Calculated properties

Compound & Space group & measured & Functional & Result \\
\hline
orthorhombic Mo$_2$SBr$_2$ & #63 & - & r²SCAN+rVV10 & electron effective mass for density of states calculations 2.58 m0; lightest principal electron mass 0.93 m0; heaviest principal electron mass 34.28 m0; vertical energy gap from the conduction band edge to the next band up 0.15 eV; valence-band DOS effective mass 1.99 m0; hole effective mass in the lightest direction 0.26 m0 \\
ZnAl$_2$O$_4$ spinel & - & volume = 9.44 Å³/atom (diffraction) & HSE & V/N 9.4 Å3/atom \\
Sc3RhC4 & Immm & - & r²SCAN+rVV10 & maximum plasma frequency 4.21 eV; maximum-to-median ratio of the three principal plasma frequencies 1.0 \\
trigonal Mg(N$_3$)$_2$ & #164 & - & r²SCAN+rVV10 & calculated density 2.00 g/cm3; energy relative to the most stable decomposition products 309 meV/atom; cohesive energy 4.33 eV atom⁻¹ \\